DFT results

Crystal, Space group, System, Theory, Remark, Result, experimental value
ordered Mo₀.₂₅W₀.₇₅, No. 71, +2% biaxial strain in the (010) plane, PET-OMat-S (machine-learned potential), -, average volume per atom 16.4 A^3/atom, -
MgH₄O₂I₂, No. 12, -, r2SCAN+D3(BJ), without LO-TO splitting, maximum zone-center phonon frequency (no LO-TO splitting) 3574 cm^-1, -
TiMo₃, No. 123, -, PBEsol, -, average volume per atom 15.2 A^3/atom, -
ZrNi₅, No. 65, +0.8% uniaxial strain along [010], r²SCAN, -, longest center-to-vertex distance in the Zr coordination polyhedron 2.638 Å; average Poisson strain -0.309 %, -
LuTaO₄, No. 15, on the lattice of LaTaO4, r²SCAN, -, theoretical lowest direct bandgap 4.611 eV, -
GaAsO₃, No. 160, -, PBEsol, -, harmonic average of the effective mass of holes over crystal directions 1.571 m_e; stiffness matrix element C11 219.1 GPa; stiffness matrix element C12 125.6 GPa; stiffness matrix element C13 34.06 GPa; stiffness matrix element C33 130.7 GPa, -
CaCuZn₂, No. 160, -, PET-MAD-S 1.6 (machine-learned potential), -, E_form -0.23 eV per atom, -
LiMgBO3, P-1, -, PBEsol, -, theoretical band gap E_g 4.70 eV, -
D019 Mn₃Ge, -, "+2.4% biaxial strain in the (0001) plane, other dimensions held", LDA (VWN), -, N(E) within ~0.2 eV of E_F 0.997 states/eV per atom; spin polarisation near the Fermi level -18.06 %; maximum atom-resolved spin moment 2.997 Bohr magnetons, "unstrained Mn3Ge (D0_19, P63/mmc): ordered moment 2.4 μB (for Mn, 77 K, composition Mn3.4Ge)"
Cu₂In, No. 63, -, optB88-vdW, -, average volume per atom 15.6 A^3/atom, -
CdSnTeO₆, No. 149, -, PBEsol, -, average volume per atom 12.9 A^3/atom, -
WNbC₂, No. 25, -, MS-PBEl, -, average volume per atom 10.9 A^3/atom, -
GaAl2As2Sb, I-4m2, +0.75% uniaxial strain along [100], PBEsol, -, lowest optical-branch frequency at the BZ center (negative for an imaginary mode) 64.11 cm^-1; lattice thermal conductivity (κ_xx + κ_yy + κ_zz)/3 at 300 K 27.72 W/mK; in-plane (⊥ c) lattice thermal conductivity at 300 K 30.29 W/mK; Tr(κ_L)/3 at 300 K with zero isotopic mass variance 28.10 W/mK, -
BaCaZnSb₂, No. 36, -, r²SCAN, -, harmonic average of the effective mass of holes over crystal directions 0.324 m_e, -
Li₂SOH₂, No. 31, -, PBEsol, -, theoretical band gap E_g 3.12 eV, -
GaAl3P3Sb, Pmm2, on the lattice of GaAl3P3As, r²SCAN, doubtful, static dielectric constant 10.4, -
Au₂AgZn, No. 65, -, PBEsol, -, N(E) within ~0.2 eV of E_F 0.291 states/eV per atom; mean Fermi velocity ⟨v_F⟩ 9.421 10⁵ m/s; Voigt–Reuss–Hill shear modulus 25.50 GPa; polycrystalline Young's modulus (Hill) 72.14 GPa; unscreened plasma energy averaged over polarisation directions 7.595 eV; orientation-averaged ρλ product 9.829 10⁻¹⁶ Ω m², -
Mg₂In₃GaO₈, No. 166, -3.6% biaxial strain in the (11-20) plane, r²SCAN, -, static dielectric constant 9.1, -
CaLaAuCu, No. 216, -, vdW-DF-C09, -, E_form -0.41 eV per atom, -
HfRu₂P₂, No. 139, -, r²SCAN, -, average volume per atom 14.5 A^3/atom, -
CdSe, No. 160, -1% uniaxial strain along [1-100], PET-MAD-S 1.6 (machine-learned potential), -, average volume per atom 28.8 A^3/atom, unstrained CdSe (P63mc): volume 28.05 Å³/atom (diffraction)
ZrSe₃, No. 11, -2% uniaxial strain along [010], r2SCAN+D3(BJ), -, longest center-to-vertex distance in the Se coordination polyhedron 2.887 Å; average Poisson strain 0.444 %, -
Sn4SiGe5, R3m, -, PET-OMAD-S (machine-learned potential), -, stiffness matrix element C44 20.96 GPa; polycrystalline Poisson's ratio ν (Hill average) 0.302; empirically predicted hardness H_V 3.574 GPa; polycrystalline longitudinal sound velocity 3.953 km/s; polycrystalline transverse sound velocity 2.106 km/s; Θ_D (elastic) 233.7 K, -
Ba₄BiTe₂Br, No. 139, -, PBEsol, -, harmonic average of the effective mass of holes over crystal directions 0.267 m_e; Voigt–Reuss–Hill shear modulus 16.03 GPa; polycrystalline Young's modulus (Hill) 40.46 GPa; stiffness matrix element C11 73.83 GPa; stiffness matrix element C12 7.51 GPa, -